Simulation summary

Compound & Space group & Case & Functional & Remark & Result & measured \\
\hline
BaMgAg & I4/mmm & - & DFT-HSE06 & doubtful: it includes the strain energy of another functional's geometry & formation energy -0.19 eV/atom & - \\
Sc4CNO2 & I4/mmm & - & DFT-PBEsol & - & volume 11.2 Å³/atom & - \\
Au2ZnSiS2Te2 & C2 & - & B3LYP & - & theoretical smallest direct gap 1.819 eV & - \\
Ba2Ag & Amm2 & - & DFT-PBEsol & - & bulk modulus 17 GPa & - \\
Mg₂Pb₂S₃Se & R3̄m, no. 166 & - & DFT (LDA) & doubtful: the cell isn't fully relaxed & hole mass (harmonic mean over directions) 0.297 m_e & - \\
CsHTe3 & P21 & - & DFT-PBEsol & - & transverse speed of sound in a polycrystal 0.848 km/s; elastic Debye temperature 84.61 K & - \\
RbSbTe₂ & R3m, no. 160 & at the lattice parameters of KSbTe₂ & DFT-HSE06 & - & theoretical band gap 1.05 eV & - \\
AlFe₂Mo & Fm3̄m, no. 225 & - & DFT-r2SCAN & not the ground state; doubtful & magnetic moment 0.84 μB/atom & - \\
ordered In₀.₅Al₀.₅Sb & P4̄m2, no. 115 & (001) biaxial strain, ε = -1.6% & DFT-HSE06 & without LO-TO splitting & highest zone-center phonon 335 cm-1 & - \\
InAg₃Ba₂ & Cm, no. 8 & - & DFT-PBEsol & - & density of states within about 0.2 eV of the Fermi level 0.601 states/eV per atom; shear modulus (Hill average) 14.40 GPa; Young's modulus (Hill average) 38.57 GPa; Drude plasma energy (mean over directions) 2.647 eV; resistivity times mean free path, ρλ (mean over directions) 30.87 10⁻¹⁶ Ω m²; Poisson's ratio (Hill average) 0.339 & - \\
VMoS₂Se₂ & P3m1, no. 156 & pressure: 4 GPa & PBEsol+SOC & - & magnetic moment 0.11 μB/atom & - \\
AlRuSr₂O₆ & Fm3̄m, no. 225 & - & MS1 & not the ground state & volume 11.6 Å³/atom & - \\
ScAs₃Se₆ & R3m, no. 160 & - & r2SCAN+rVV10 & doubtful: it includes the strain energy of another functional's geometry & formation energy -0.55 eV/atom & - \\
rock-salt ZrC & Fm-3m & - & DFT-PBEsol & - & density of states within about 0.2 eV of the Fermi level 0.152 states/eV per atom; mean Fermi velocity 5.632 10⁵ m/s & - \\
PbMg₂S₃ & P3̄m1, no. 164 & - & SCAN+rVV10 & - & hole mass (harmonic mean over directions) 0.411 m_e & - \\
HfMoGe & Pnma & - & vdW-DF3-opt2 & - & density of states within about 0.4 eV of the Fermi level 0.462 states/eV per atom & - \\
NbAgCo3Ni & R3m & +0.75% biaxial strain in the (0001) plane & DFT-PBEsol & - & density of states within about 0.2 eV of the Fermi level 1.092 states/eV per atom; spin polarisation near the Fermi level -44.74 %; largest spin moment on one atom 0.870 μB; energy relative to the unstrained cell 1.955 meV/atom; mean in-plane stress, positive in tension 3.176 GPa & - \\
CuHg2GaSe4 & I-4 & +2.25% shear strain between [110] and [001] & GAM & - & energy relative to the unstrained cell 1.095 meV/atom; shear stress 0.557 GPa & - \\
MgP₂ & Pna2₁, no. 33 & at the lattice parameters of HgP₂ & mBJ & - & theoretical smallest direct gap 2.349 eV & - \\
Mg₂Cd₂STe₂Se & Amm2, no. 38 & - & DFT-PBEsol & - & bulk modulus 45 GPa & - \\
AgRuCo & I4mm, no. 107 & - & WC & - & density of states within about 0.2 eV of the Fermi level 1.284 states/eV per atom; mean Fermi velocity 2.579 10⁵ m/s; spin polarisation near the Fermi level -5.42 %; largest spin moment on one atom 0.797 μB & - \\
Al₂IClBr₄ & P1, no. 1 & - & G0W0+BSE & - & binding energy of the lowest direct exciton 1.120 eV; refractive index at 589 nm with excitons 2.002 & - \\
TiW₂Ta & Imm2, no. 44 & at the lattice parameters of TaW₂Mo & MACE-MPA-0 (machine-learned potential) & without LO-TO splitting & highest zone-center phonon 263 cm-1 & - \\
CeNaSe₂ & R3̄m, no. 166 & - & DFT (LDA) & - & volume 25.4 Å³/atom & - \\
zinc-blende InN & - & +1.2% [111] uniaxial strain & DFT-HSE06 & - & theoretical band gap 0.44 eV & unstrained InN (zincblende, F-43m): band gap = 0.61 eV (direct) \\
Zn₇S₂Se₃Te₂ & R3m, no. 160 & - & Stillinger-Weber (force field) & - & elastic constant C44 28.50 GPa; Poisson's ratio (Hill average) 0.322; longitudinal speed of sound in a polycrystal 5.156 km/s; transverse speed of sound in a polycrystal 2.642 km/s; elastic Debye temperature 306.4 K & - \\
A15 V₃Ge & Pm3̄n, no. 223 & - & r2SCAN+rVV10 & - & theoretical band gap 0.00 eV & band gap = 0 eV (a metal, no gap) \\
CdBeGeS₃O & P1, no. 1 & (010) biaxial strain, ε = -2% & DFT-r2SCAN & - & energy relative to the unstrained cell 5.471 meV/atom; mean in-plane stress, positive in tension -2.370 GPa & - \\
AuPbSnBr₇ & P1, no. 1 & - & vdW-DF-cx & - & theoretical band gap 1.06 eV & - \\
CsCl-type InPd & - & +0.8% [110] uniaxial strain & DFT-PBEsol & without LO-TO splitting & highest zone-center phonon 149 cm-1 & - \\
CdZnHg4Se4Te2 & Cm & at 4 GPa & DFT-PBEsol & - & volume 27.4 Å³/atom & - \\
ZnCdMgO₃ & P3̄m1, no. 164 & - & DFT-PBEsol & without LO-TO splitting & highest zone-center phonon 587 cm-1 & - \\